DFT results

When a Cl dopant on a S site (site 2 of 2) in Hg5S3Se2 in C2 (dopant: Cl, 11.1%) is calculated with mBJ, the calculated widest gap near the Fermi level is 0.410 eV and the calculated gap between filled and empty levels is 0.000 eV.
When Lu substituting for Sr in LiSrP in P-6m2 (1 in 8) is calculated with HSE, the calculated widest gap near the Fermi level is 0.572 eV, the net spin moment of the cell is 1 μB and the largest spin moment on one atom is 0.045 μB.
We ran evGW0@r²SCAN on a Te dopant on a Se site (site 3 of 4) in MgZn2SSe2 in Cm (substituted fraction x = 1/8) and found that its calculated widest gap near the Fermi level is 3.089 eV and its calculated gap between filled and empty levels is 3.089 eV.
We ran PBEsol+U on Se substituting for Si in chalcopyrite MgSiAs2 in I-42d (1 in 8) and found that its calculated widest gap near the Fermi level is 0.391 eV and its calculated gap between filled and empty levels is 0.391 eV. Experiment gives undoped MgSiAs2 (I-42d) an optical gap of 1.83 eV (at an unstated temperature).
When a Be dopant on a Mg site in magnesium ditelluride in Pnnm (substituted fraction x = 1/16) is calculated with HSE, the calculated widest gap near the Fermi level is 1.395 eV and the calculated gap between filled and empty levels is 1.395 eV.
We ran DFT-LDA on an As dopant on a Te site (site 3 of 8) in cadmium zinc telluride (Cd7ZnTe8) in P3m1 (substituted fraction x = 1/24) (remark: doubtful) and found that its calculated widest gap near the Fermi level is 0.312 eV.
We ran HISS on a Fe dopant on a Mn site (site 1 of 2) in cesium manganese selenide (Cs2Mn3Se4) in Ibam (substituted fraction x = 1/12) (remark: not the ground state) and found that its calculated widest gap near the Fermi level is 2.771 eV, its calculated gap between filled and empty levels is 2.771 eV, its net spin moment of the cell is 59 μB and its largest spin moment on one atom is 4.618 μB.
We ran r²SCAN+rVV10 on a Ca dopant on a Mg site in rubidium magnesium manganese fluoride (Rb2MgMnF6) in P4/mmm (substituted fraction x = 1/4) (remark: not the ground state) and found that its calculated widest gap near the Fermi level is 3.229 eV and its calculated gap between filled and empty levels is 3.229 eV.
We ran HSE on a Se dopant on an In site in B1 indium nitride (substituted fraction x = 1/16) and found that its calculated widest gap near the Fermi level is 0.782 eV and its calculated gap between filled and empty levels is 0.000 eV. Experiment gives undoped InN (P63mc) a band gap of 0.7 eV (photoluminescence).
When a Br dopant on a S site (site 2 of 2) in yttrium silver sulfide (YAgS2) in P2_12_12_1 (substituted fraction x = 1/16) is calculated with GGA-PBEsol, the calculated widest gap near the Fermi level is 1.204 eV and the calculated gap between filled and empty levels is 0.000 eV.
When Sc substituting for Sr in SrCa3O4 in Pm-3m (1 in 4) is calculated with HSE, the calculated widest gap near the Fermi level is 4.904 eV and the calculated gap between filled and empty levels is 0.000 eV.
We ran evGW@r²SCAN on Ag2CdSiS2Se2 in C2 and found that its calculated widest gap near the Fermi level is 1.666 eV and its calculated gap between filled and empty levels is 1.666 eV.
When a neutral As antisite on the Zn site in zinc diarsenide in I4_122 (supercell of 24 atoms) is calculated with HSE, the calculated widest gap near the Fermi level is 0.262 eV and the calculated gap between filled and empty levels is 0.000 eV. When undoped ZnAs2 (monoclinic, P21/c) is measured, the band gap is 1.05 eV (exciton optical spectroscopy).
We ran evGW0@r²SCAN on a neutral Ga-on-In antisite (site 4 of 5) in In5GaTeSe5 in P3m1 (36-atom cell) and found that its calculated widest gap near the Fermi level is 1.242 eV and its calculated gap between filled and empty levels is 1.242 eV.
When a neutral interstitial O atom in lanthanum manganese gallium sulfide (La3MnGaS7) in P6_3 (supercell of 24 atoms) is calculated with HSEsol (remark: not the ground state), the calculated widest gap near the Fermi level is 2.586 eV, the calculated gap between filled and empty levels is 2.586 eV, the net spin moment of the cell is 10 μB and the largest spin moment on one atom is 4.475 μB.
When a Se dopant on a P site (site 2 of 3) in CuSi2P3 in Cc (substituted fraction x = 1/18) is calculated with HSE, the calculated widest gap near the Fermi level is 0.694 eV and the calculated gap between filled and empty levels is 0.000 eV.
When an As dopant on a P site (site 3 of 8) in indium gallium aluminum phosphide (In2GaAlP4) in Pm (substituted fraction x = 1/16) is calculated with HSE, the calculated widest gap near the Fermi level is 2.019 eV and the calculated gap between filled and empty levels is 2.019 eV. In the lab, undoped Al0.25Ga0.25In0.5P (alloy, F-43m) shows a band gap of 2.25 eV (disordered alloy, at direct-indirect crossover composition).
We ran r²SCAN-L on a Rh dopant on a Te site in beta-tellurium trioxide (substituted fraction x = 1/8) (remark: doubtful) and found that its calculated widest gap near the Fermi level is 0.502 eV. In the lab, undoped TeO3 (VF3-type rhombohedral (phase I, beta-TeO3), R-3c) shows a band gap of 3.25 eV (powder).
We ran r²SCAN on a neutral Cu antisite on the Hf site in indium copper hafnium selenide (InCuHfSe3) in Cmcm (supercell of 36 atoms) (remark: doubtful: the moment doesn't fit the electron count, so bands are partly filled on this k-mesh) and found that its calculated widest gap near the Fermi level is 0.669 eV and its calculated gap between filled and empty levels is 0.000 eV.
When Bi substituting for Ca in SrCa2As2 in P-3m1 (1 in 12) is calculated with HSE (remark: doubtful), the calculated widest gap near the Fermi level is 0.654 eV, the net spin moment of the cell is 0.500 μB and the largest spin moment on one atom is 0.096 μB.
We ran DD-RSH-CAM on C substituting for O (site 1 of 2) in ScAlO3 perovskite in Pnma (8.33% C) (remark: doubtful) and found that its calculated widest gap near the Fermi level is 2.976 eV.
When Ga6Al2NP7 in Pm is calculated with DD-r²SCANH, the calculated widest gap near the Fermi level is 1.659 eV and the calculated gap between filled and empty levels is 1.659 eV.
We ran HSE on Sb2Se2Te in R3m and found that its calculated widest gap near the Fermi level is 0.625 eV and its calculated gap between filled and empty levels is 0.625 eV.
We ran HSE on the neutral Ag vacancy (site 2 of 3) in silver tin selenide (Ag2SnSe3) in Fdd2 (supercell of 24 atoms) and found that its calculated widest gap near the Fermi level is 0.523 eV and its calculated gap between filled and empty levels is 0.000 eV. Experimentally, undoped Ag2SnSe3 (phase not stated) has a band gap of 0.81 eV (293 K, photoelectric gap, photoconductivity).